D03-ordered Fe3Al(110) surface (8.1 Å film) was studied in PBE, where its surface formation energy equals 2.13 J/m^2.
PdSe2 (space group Pa-3) was studied in PBE (remark: doubtful: it includes the strain energy of another functional's geometry), where its E_form equals -0.24 eV per atom.
Within PBE, Ga4PAs2Sb (space group Pm) (under -2.4% of biaxial strain in the (001) plane (on the ordered crystal's own axes)) is found to have a cell parameter a of 5.659 Å, a lattice parameter b of 4.003 Å and a length of lattice vector c of 8.331 Å.
Li4PCl (space group R-3m) was studied in PBEsol, where its theoretical Eg equals 0.62 eV.
Within SCAN, RbNaClI(110) surface (space group P4mm) (9.7 Å film) is found to have an electron affinity χ of 1.51 eV.
Within PET-OMat-S (machine-learned potential), the (11-20) surface of FeCo2 (space group P-3m1) (3.7 Å film) is found to have a surface formation energy of 2.44 J/m^2.
Within PBEsol, a thin (010)-oriented layer of NiSi (about 8 Å thick, with Pt for the outermost Ni) is found to have a nearest-neighbor distance averaged over all atoms of 2.319 Å, a geometric thickness (center to center of the outermost atoms) of 6.728 Å and a distance from a substituent to the closest unsubstituted atom of the slab of 2.335 Å.
Within SCAN, HfZrVN3 (space group P3m1) (remark: doubtful: the cell's symmetry or starting geometry may have kept it from a lower structure) is found to have an electronic density of states near the Fermi level (within about 0.4 eV) of 0.532 states/eV per atom.
AgGaAsBr (space group Cc) was studied in WC (remark: doubtful), where its electronic density of states near the Fermi level (within about 0.2 eV) equals 0.008 states/eV per atom.
A neutral Ta-on-Co antisite defect (site 1 of 2) in TaCo2 (space group R-3m) (under +1% of biaxial strain in the (111) plane, 24-atom cell) was studied in PBEsol, where its electronic density of states near the Fermi level (within about 0.4 eV) equals 1.307 states/eV per atom.
La2Ni3PdZn3Ge3 (space group P3m1) was studied in r2SCAN, where its electronic density of states near the Fermi level (within about 0.4 eV) equals 0.489 states/eV per atom.
Within PET-OMat-S (machine-learned potential), Pt3NiSi4 (space group Cm) is found to have an average volume per atom of 14.5 Å^3/atom.
Ta2MoCo(110) surface (space group Fm-3m) (6.6 Å film) was studied in PET-OMat-S (machine-learned potential), where its surface formation energy equals 2.36 J/m^2.
Within PBEsol, MgSiO3(001) surface (space group C2/m) (16.5 Å film) is found to have a theoretical Eg of 2.77 eV. In experiments on bulk MgSiO3 (enstatite, Pbca), the band gap is 8.8 eV (300 K, normal-incidence specular reflectance).
Within PBE, wurtzite AlAs (space group P63mc) is found to have a cell parameter a of 4.042 Å, a ρ_calc of 3.602 g/cc, a nearest-neighbor distance averaged over all atoms of 2.478 Å and a mean bond length at the Al site for 4-fold coordination of 2.480 Å. When AlAs (F-43m) is measured, the density is 3.73 g/cm³ (300 K).
L12 AuCu3 was studied in EAM (force field), where its average volume per atom equals 13.2 Å^3/atom. When AuCu3 (Pm-3m) is measured, the volume is 13.08 Å³/atom (diffraction).
Sn5SeTe4(11-20) surface (space group R-3m) (8.8 Å film) was studied in PBEsol, where its VBM depth below vacuum equals 4.48 eV.
ZrTiSi2(100) surface (space group Pmn21) (3.7 Å film) was studied in rev-vdW-DF2, where its work function φ equals 4.22 eV.
A neutral Cd interstitial in CdMg2ZnO4 (space group Pm) (32-atom cell) was studied in HSE06@PBE, where its theoretical maximum gap around the Fermi energy equals 1.562 eV and its theoretical HOMO-LUMO energy gap ΔEHL equals 1.562 eV.
The (110) surface of Ba3Sr (space group Fm-3m) (6.8 Å film) was studied in PBE, where its work function φ equals 2.44 eV.
Within PBE+D3(BJ), a Sn substitutional on As in RhAsI (space group P3m1) (1 in 9) is found to have an electronic density of states near the Fermi level (within about 0.4 eV) of 0.459 states/eV per atom.
Pd3IrCo12 (space group P-6m2) was studied in r2SCAN, where its theoretical Eg equals 0.00 eV.
Within HSE06, α-TiCl3 (space group R-3) is found to have a total magnetic moment per atom of 0.25 μB/atom.
Within PET-MAD-S 1.6 (machine-learned potential), ScInN2 (space group Pmmn) is found to have an average volume per atom of 11.9 Å^3/atom.
CoCu (space group P-6m2) was studied in vdW-DF-cx (remark: doubtful: it includes the strain energy of another functional's geometry), where its E_form equals 0.18 eV per atom.
InAlPSb(11-20) surface (space group R3m) (6.4 Å film) was studied in revTPSS, where its VBM depth below vacuum equals 5.13 eV.
Cu5Ag3 (space group I4/mmm) was studied in LDA, where its electronic density of states near the Fermi level (within about 0.4 eV) equals 0.296 states/eV per atom.
Within PBEsol, SiGe3 (space group P3m1) is found to have an average volume per atom of 22.0 Å^3/atom.
A neutral vacancy on the Hf sublattice in HfPtSi (space group F-43m) (24-atom cell, from the pure elements) was studied in optB88-vdW, where its formation energy equals 4.95 eV.
A neutral vacancy on the Al sublattice (next to 1 As and 3 Sb) in Al2AsSb (space group P3m1) (36-atom cell) was studied in PBE (remark: doubtful), where its net μ_spin per cell equals 0.235 μ_B and its maximum spin magnetic moment on a single atom equals 0.033 μ_B.
Within PBE, Cs2Pb2Sn2O7 (space group P-3) is found to have an average electron effective mass of 0.97 m_e.
Within WC, the (001) facet of galena (PbS) (9.0 Å film) is found to have an electron affinity χ of 3.53 eV. As measured, PbS (Fm-3m) has an electron affinity of 4.6 eV (300 K).